SrFeCO2 (space group P4/mmm, no. 123), spins alternating (110) planes | DFT (PBE) | magnetization M 0.00 Bohr magnetons per atom
2H-PbI2 (space group P-3m1, no. 164), -3.6% biaxial strain in the (0001) plane | PBE+D3(BJ) | V/N 40.2 Å3/atom [measured: unstrained PbI2 (P-3m1): volume 41.79 Å³/atom (diffraction)]
ZnNSe3 (space group C2/m, no. 12), at 4.5 GPa | PBE+D3(BJ) | V/N 17.8 Å3/atom
SmMn2Si2 (space group I4/mmm, no. 139), -1% biaxial strain in the (001) plane | MACE-MPA-0 (machine-learned potential) | minimum optical phonon frequency ω_min at the Γ point (imaginary modes negative) 145.4 cm^-1
Bi2ScAlO6 (space group P-6m2, no. 187) | DFT (PBEsol) | θD from elastic constants 366.9 K
BN (space group Fmm2) | DFT-LDA | minimum optical phonon frequency ω_min at the Γ point (imaginary modes negative) 759.7 cm^-1
InGaNAs (space group P3m1, no. 156) | DFT (PBEsol) | density ρ 6.019 g/cm3 | average distance from each atom to its closest neighbor 2.132 Å | lattice parameter a 3.752 Å | length of lattice vector c 6.188 Å | N-site bond length averaged over the 4 nearest neighbours 2.174 Å
Mg2SSe (space group P3m1), +2% uniaxial strain along [0001] | DFT (PBEsol) | lattice parameter a 4.094 Å | length of lattice vector c 6.738 Å | density ρ 2.711 g/cm3 | average distance from each atom to its closest neighbor 2.486 Å | d_min(S–first shell) 2.461 Å | longest S–X distance (X = first-shell neighbor) 2.479 Å
CoNi3 (space group Cmmm) | DFT (PBEsol) | density of electronic states g(E) within roughly 0.2 eV on either side of the Fermi level 1.374 states/eV per atom | mean carrier speed at the Fermi energy 2.448 10⁵ m/s | spin polarization near the Fermi level -77.46 % | maximum site-projected spin moment 1.661 μB [measured: CoNi3 (alloy, Fm-3m): ordered moment 1.9 μB (for Co, neutron diffuse scattering)]
MgCd2Se3 (space group P21, no. 4), +0.5% uniaxial strain along [010] | PET-OMAD-S (machine-learned potential) | V/N 27.5 Å3/atom
HfNbTi2Si4 (space group Pmmm, no. 47), +1.6% biaxial strain in the (100) plane, other dimensions held | DFT (PBEsol) | average distance from each atom to its closest neighbor 2.632 Å | d_min(Hf–first shell) 2.701 Å | longest Hf–X distance (X = first-shell neighbor) 2.959 Å
Pd5CdSe (space group P4/mmm) | DFT (PBEsol) | lattice parameter a 3.997 Å | length of lattice vector c 6.985 Å | density ρ 10.77 g/cm3 | average distance from each atom to its closest neighbor 2.591 Å [measured: a = 4.006, c = 7.005 Å (powder XRD)]
Ti2CoPtSi2 (space group P21/m, no. 11), +1.2% uniaxial strain along [100] | DFT (PBEsol) | density of electronic states g(E) within roughly 0.4 eV on either side of the Fermi level 0.652 states/eV per atom | energy difference ΔE with respect to the unstrained lattice 1.265 meV per atom | tension-positive uniaxial stress 2.733 GPa
VSSe (space group P-6m2, no. 187), +1% biaxial strain in the (0001) plane | PBE+D3(BJ) | lattice parameter a 3.248 Å | length of lattice vector c 11.85 Å | density ρ 4.971 g/cm3 | average distance from each atom to its closest neighbor 2.421 Å | d_min(S–first shell) 2.372 Å | longest S–X distance (X = first-shell neighbor) 2.372 Å
Hf2ZrTiO8 (space group P2, no. 3), +2% biaxial strain in the (001) plane, other dimensions held | DFT (PBEsol) | mean in-plane stress σ∥ (positive = tensile) 8.526 GPa
BiSbSeTe2, freestanding sheet | optB88-vdW (remark: doubtful) | E_vac − E_CBM 4.72 eV
Ti3N2P2 (space group P21/m, no. 11) | DFT-LDA | V/N 14.6 Å3/atom
Pb6Hg2S3Se5 (space group Pm) | PET-OMAD-S (machine-learned potential) (remark: without LO-TO splitting) | highest-frequency Γ mode without LO–TO splitting 293 cm^-1
orthorhombic ZnSnN2 (space group Pna21) | PET-OMAD-S (machine-learned potential) | formation energy -0.08 eV/atom
W2Rh3Co3 (space group Amm2, no. 38) | DFT (PBEsol) | density of electronic states g(E) within roughly 0.2 eV on either side of the Fermi level 0.666 states/eV per atom | spin polarization near the Fermi level -7.66 % | maximum site-projected spin moment 0.573 μB
InAlSb2 (space group P3m1, no. 156) | DFT-LDA | c33 98.65 GPa | c44 23.53 GPa | ν_VRH 0.282 | Vickers hardness HV from an empirical formula 4.029 GPa | longitudinal acoustic velocity (polycrystalline average) 4.135 km s⁻¹ | speed of sound (shear waves, polycrystal) 2.279 km s⁻¹
WMo3Te8 (space group Pmm2, no. 25), +1.5% shear strain between [010] and [001] | HSE06@PBE | calculated minimum direct band gap 1.263 eV
ZrCoP (space group F-43m, no. 216) | r2SCAN meta-GGA | V/N 15.2 Å3/atom
Zn2SnSiO6 (space group R3, no. 146), +2% biaxial strain in the (11-20) plane | DFT-LDA | calculated minimum direct band gap 1.911 eV